DFT results

| crystal | space group | case | functional | remark | result | expt. |
|---|---|---|---|---|---|---|
| cubic ZrBaO3 | - | - | v2-sregTM | - | theoretical band gap 3.34 eV | band gap = 5.0 eV (perovskite, powder, optical spectroscopy) |
| FeHfGe | P4/nmm | (001) face, 12.4-Å-thick slab | r²SCAN+rVV10 | - | electronic density of states near the Fermi level (within about 0.2 eV) 0.404 states/eV per atom | - |
| Fe2CoGe | F-43m | Ti substituting for Ge, 1 in 8 | r²SCAN | doubtful | substitutional energy -0.56 eV | - |
| Al3In5P3As5 | Pm | neutral vacant phosphorus site (next to 1 Al and 3 In), 32-atom host supercell, chemical potentials taken from the elemental phases | PET-OMat-S+D3(BJ) (machine-learned potential) | - | E_form 2.29 eV | - |